Compound, Space group, System, Functional, Remark, Result, expt.
Bi(IO3)(SO4), P2_1/c, -, r2SCAN+rVV10, -, calculated minimum direct band gap 3.92 eV, -
WMoTe4, Pmma, "temperature: 600, bands: hse06, carriers: holes, doping: 19", strained cells' stresses (r2SCAN), -, longitudinal elastic modulus (AMSET input) 57 GPa, -
Cs9AuO, Cmmm, -, DFT-r2SCAN, -, net magnetization 0.00 μ_B/atom, -
Na2MnO2, Immm, -, DFT-r2SCAN, -, net magnetization 0.00 μ_B/atom, -
CuAu-ordered GaAs0.5P0.5, P-4m2, -, DFT-HSE06, -, formation energy from the elements -0.48 eV atom⁻¹, -
Ta4CoSi, P4/nbm, -, DFT-r2SCAN, the magnetic order is undecided, net magnetization 0.00 μ_B/atom, -
alpha-ZnP2O6, C2/c, "bands: hse06, direction: fastest, kelvin: 600, field: 100, length: 50", ensemble Monte Carlo (on r2SCAN's valleys corrected by HSE06), -, "maximum of the electron velocity–field curve at 600 K 1.67 10⁷ cm/s; field strength at which the electron drift velocity rises to 90% of its maximum (T = 600 K) 980 kV/cm; v_drift (electrons, F = 100 kV/cm, T = 600 K) 0.20 10⁷ cm/s; mean electron energy ⟨E⟩ (F = 100 kV/cm, T = 600 K) 0.082 eV; mean electron velocity over the first 50 nm of travel (E = 100 kV/cm, T = 600 K) 0.20 10⁷ cm/s; Monte Carlo electron mobility along the field at 600 K 21 cm²/Vs", -
Be2GeSe4, I-4, -, r2SCAN+rVV10, -, calculated minimum direct band gap 1.69 eV, -
CuCoO2 delafossite, -, nonmagnetic calculation, r2SCAN+U, -, average volume per atom 9.8 Å3/atom, CuCoO2 (R-3m): volume = 10.05 Å³/atom (diffraction)
NaBa2InTe3, R3m, -, r2SCAN+rVV10, -, incompressibility 20 GPa, -
Zn2SnSb2I2, P-4m2, "temperature: 600, bands: hse06, carriers: electrons, doping: 19", r2SCAN's bands fitted to HSE06's (with spin-orbit coupling), -, Eg of the adopted band structure in HSE06 with spin-orbit interaction 1.02 eV, -
Pt3SeS2, C2/c, -, DFT-r2SCAN, -, D_calc 10.26 g cm⁻³; formation energy with respect to competing phases 29 meV/atom; cohesive energy 4.71 eV atom⁻¹, -
BTe, P-3m1, -, HSE06+D3, -, formation energy from the elements 0.13 eV atom⁻¹, -
BaZnSnAs, I4/mmm, spin-orbit: if heavy, "the Boltzmann equation for a metal (r2SCAN, scaled by Ziman's formula, with PBEsol's spin-orbit correction)", -, phonon contribution to the resistivity at 77 K from Ziman's formula with the r2SCAN functional and any spin-orbit coupling (SOC) correction 7.95 μΩ cm, -
NdTaO4, Cmc2_1, -, r2SCANh, 4f moments left out, net magnetization 0.00 μ_B/atom, -
Sc2CO, R-3m, -, DFT-r2SCAN, -, formation energy from the elements -2.13 eV atom⁻¹, -
ThMo6Te3Se5, R3, -, r2SCAN+rVV10, -, net magnetization 0.00 μ_B/atom, -
Ba2Hf2Ge3O12, P2_12_12_1, -, DFT-r2SCAN, -, net magnetization 0.00 μ_B/atom, -
CrS2, P63/mmc, no spin, HSE06+D3, -, average volume per atom 14.8 Å3/atom, -
Ca3PbTe4, Pm-3m, -, r2SCAN+rVV10, -, formation energy from the elements -1.56 eV atom⁻¹, -
Sc3Zr4Tc16Al, P3m1, -, DFT-PBEsol, -, D_calc 8.85 g cm⁻³; formation energy with respect to competing phases 34 meV/atom; D(EF) 1.03 per eV per atom, -
Li2H, R-3m, spin-orbit: if heavy, "phonons alone in r2SCAN, at 300 K", -, "r2SCAN electron-phonon resistivity at 300 K, SOC-corrected where applicable 11.57 μΩ cm; electron λ_mfp (300 K, r2SCAN, any SOC correction applied) 16.8 nm", -
Cu3Ta7O19, P-1, (1-11) face, r2SCAN+U, -, surface energy 1.20 J m-2, -
Sc3Se4, Pm-3m, -, r2SCAN+rVV10, -, D_calc 4.80 g cm⁻³; formation energy with respect to competing phases 123 meV/atom; cohesive energy 5.21 eV atom⁻¹; D(EF) 0.24 per eV per atom, -
YbTc2, P63/mmc, -, DFT-PBEsol, -, net magnetization 0.00 μ_B/atom, -
FeSbO4, I4_1md, -, DFT-HSE06, -, calculated minimum direct band gap 3.13 eV; calculated electronic band gap Eg with SOC included 2.86 eV; D_calc 6.08 g cm⁻³; formation energy with respect to competing phases -72 meV/atom, "FeSbO4 (rutile, P42/mnm): density = 6 g/cm³ (powder)"
C15 MgZn2, Fd-3m, -, DFT-r2SCAN, -, calculated band-gap energy 0.00 eV, "MgZn2 (phase not stated): band gap = 0 eV (metallic, no gap)"
ScC, I-42d, -, DFT-r2SCAN, -, formation energy from the elements -0.48 eV atom⁻¹, -
langasite-type La3Ga5HfO14, -, temperature: 300, "Boltzmann equation in PET-MAD, on a structure that the potential relaxed and DFT didn't", -, "relative weight of the Wigner coherence term in κ_lat at 300 K (BTE with an ML interatomic potential) 29.40 %; MLIP-BTE ratio of four-phonon to total scattering for heat-conducting modes at T = 300 K 8.4 %; thermal-conductivity-weighted median phonon mean free path at 300 K from the BTE with a machine-learning interatomic potential 9.0 nm; κL along a at 300 K (MLIP, BTE) 1.26 W m⁻¹ K⁻¹; BTE-calculated LTC along the b axis at 300 K using a machine-learning force field (MLFF) 1.26 W m⁻¹ K⁻¹; MLIP-based BTE lattice thermal conductivity along c at 300 K 2.00 W m⁻¹ K⁻¹", -
NaAuGa2Te4, I-4, -, r2SCAN+rVV10, -, net magnetization 0.00 μ_B/atom, -
Al28Si6P21, P-4m2, "wavelength: 555, thickness: 200", DFT-r2SCAN, -, CIELAB yellow-blue coordinate b* 0.0; CIELAB chroma 3; flat-surface solar absorptance 66 %; light transmittance τv of a layer of thickness 200 nm under daylight illumination 0.00 %; hyperbolic bandwidth 0.23 eV; reflectance difference between polarizations at 555 nm 24 points, -
BiSiTe3, R-3, "temperature: 900, bands: hse06, carriers: holes, doping: 19", "AMSET without the carriers' screening of phonons (r2SCAN's bands fitted to HSE06's, with spin-orbit coupling)", -, "polar optical phonon scattering rate of holes in the pure crystal at 900 K 179.8 per ps; S (AMSET, p = 10¹⁹ cm⁻³, T = 900 K) 301 μV/K", -